Task: estimate the GGA-PBEsol result for Na2TiO3 (C2/c).
Answer: average volume per atom 13.3 Å³/atom

Task: estimate the r²SCAN result for ScZrInGa (P4mm).
Answer: average volume per atom 20.3 Å³/atom

Task: estimate the HSE06+D3 result for γ′-gallium monoselenide (R-3m).
Answer: average volume per atom 25.2 Å³/atom
As measured, GaSe (P63/mmc) has a volume of 24.24 Å³/atom (diffraction).

Q: What does LDA give for Al3As2Sb (I-4m2) (at 6 GPa)?
A: The average volume per atom is 22.5 Å³/atom.